Calculated properties

Crystal	Symmetry	System	experiment	Functional	Remark	Result
rhombohedral AuPt	No. 166	neutral vacancy on the gold sublattice (V_Au), 32-atom cell	-	DFT-LDA	-	density of states within about 0.4 eV of the Fermi level 0.761 states/eV per atom
delta-tungsten mononitride(11-20)	-	5.7 Å film	WN (phase not stated): work function = 5 eV	r2SCAN meta-GGA	-	work function 4.56 eV
monoclinic NbTaAl2O8	No. 8	-	-	MACE-MPA-0 (machine-learned potential)	-	bulk modulus 167 GPa
tetragonal Sc2YN3	No. 139	-	-	PET-OMAD-S (machine-learned potential)	-	shear modulus (Hill average) 145.6 GPa; Young's modulus (Hill average) 345.1 GPa; elastic constant C11 377.8 GPa; elastic constant C12 91.12 GPa; elastic constant C13 80.43 GPa; elastic constant C33 382.9 GPa
rock-salt PbSe	Fm-3m	(110) surface, 8.8 Å film	-	r2SCAN meta-GGA	-	mean distance to the nearest neighbour 2.858 Å; distance between the film's outermost nuclei 6.526 Å; shortest distance between two atoms 2.853 Å
2H-MoTe2	P63/mmc	under +2% of biaxial strain in the (0001) plane	unstrained MoTe2 (P63/mmc): a = 3.52, c = 13.91 Å (single crystal, 100 K, single-crystal X-ray diffraction)	rev-vdW-DF2	doubtful	lattice constant c 13.93 Å
GaP (gallium monophosphide)	-	slab model of the (110) surface, about 12 Å thick, with N for the outermost P	-	DFT (PBE)	-	mean distance to the nearest neighbour 2.177 Å; height between the outermost atoms 8.740 Å; distance from a replaced site to the nearest atom of the rest of the film 1.934 Å
trigonal ordered ZnSe0.5Te0.5	No. 156	-	-	Stillinger-Weber (force field)	-	volume 25.6 Å³ per atom
monoclinic AlIn2PSb2	No. 8	-	-	DFT (PBEsol)	-	shear modulus (Hill average) 27.17 GPa; Young's modulus (Hill average) 69.88 GPa; Poisson's ratio (Hill average) 0.286; Vickers hardness (empirical estimate) 4.102 GPa; longitudinal speed of sound in a polycrystal 4.241 km/s
cubic Sn3Y(1 1 1)	-	5.4 Å film	-	DFT (PBEsol)	-	work function 4.03 eV
trigonal WTaN2	No. 156	-	-	PET-OMAD-S (machine-learned potential)	-	volume 12.2 Å³ per atom
tetragonal Be2CaGe2(1 0 0)	No. 129	7.9 Å film	-	RPBE+D3	doubtful	density of states within about 0.2 eV of the Fermi level 0.266 states/eV per atom